Lattice constant a: theory against experiment

antiperovskite Na3OCl
- calculated, PBE: 4.537 Å
- calculated, r2SCAN: 4.458 Å
- calculated, PBEsol: 4.482 Å
- expt.: 4.496 Å (diffraction)

cubic LaCoO3 (Pm-3m)
- calculated, PBE: 3.835 Å
- calculated, PBEsol: 3.777 Å
- calculated, r2SCAN: 3.813 Å
- expt.: 3.82 Å (diffraction)

Hg2SnSe4 (I-4)
- calculated, LDA: 5.718 Å
- expt.: 5.78 Å (thiogallate (defect chalcopyrite))
- expt.: 5.777 Å (thiogallate (defect chalcopyrite))

V3Al (Pm-3n)
- calculated, r2SCAN: 4.786 Å
- calculated, PBE: 4.808 Å
- calculated, PBEsol: 4.752 Å
- expt.: 4.83 Å (X-ray powder diffraction)
- expt.: 4.829 Å (A15)

Heusler HfPd2Sn
- calculated, r2SCAN: 6.56 Å
- expt.: 6.527 Å (cubic MnCu2Al-type full Heusler, 300 K, powder XRD)

Ba3In2O5F2 (I4/mmm)
- calculated, PBEsol: 4.186 Å
- expt.: 4.18 Å (joint powder X-ray and neutron refinement)

NiP3 (Im-3)
- calculated, PBEsol: 7.738 Å
- expt.: 7.819 Å
- expt.: 7.822 Å (NiP3 type, annealed at 400 C, XRD)

SrGaSnH (P3m1)
- calculated, r2SCAN: 4.449 Å
- calculated, PBE: 4.488 Å
- calculated, PBEsol: 4.422 Å
- expt.: 4.483 Å (diffraction)